Calculated properties

We ran r²SCAN on CaMgAsO4F (No. 15) (at 8 GPa) and found that its mean atomic volume is 11.3 A^3/atom. Measurements on CaMgAsO4F (C2/c) at ambient pressure find a volume of 12.11 Å³/atom (diffraction).